Simulation summary

Zn3Si2GeP6 in C2 by PET-MAD-S 1.6+D3(BJ) (machine-learned potential) → bulk modulus B0 83 GPa
ordered Ta2Si0.25Ge0.75 in P422 by MACE-MPA-0 (machine-learned potential) → bulk modulus B0 243 GPa
ZrCuSn in P63mc, +0.5% biaxial strain in the (0001) plane by PET-OMAD-S (machine-learned potential) → energy difference ΔE with respect to the unstrained lattice 0.650 meV/atom, mean in-plane stress σ∥ (positive = tensile) 1.134 GPa
AlBAsSb in R3m by PBEsol → bulk modulus B0 46 GPa
Sr3S2Se in P-3m1 by LDA → Debye temperature from elastic wave velocities 318.7 K
Zr2InC in R3m by PBEsol → lowest zone-center optical phonon frequency (negative if imaginary) 82.14 1/cm
Y4Sn2N in I4/mmm, on the lattice of Y4Ge2N by r2SCAN → calculated bandgap 0.00 eV
2H-tantalum disulphide in P63/mmc, -1.5% [11-20] uniaxial strain by r2SCAN+D3(BJ)-ATM → volume 19.3 Å^3/atom [measured: unstrained TaS2 (P63/mmc): volume = 19.18 Å³/atom (diffraction)]